In the lab, FeCl2 (R-3m) shows a volume of 21.91 Å³/atom (diffraction). When iron(II) chloride (No. 12) is calculated with r2SCAN+U+rVV10, the cell volume per atom is 21.6 Å³/atom. When C2 La1 Li1 N4 (No. 11) is calculated with r²SCAN, the cell volume per atom is 12.8 Å³/atom.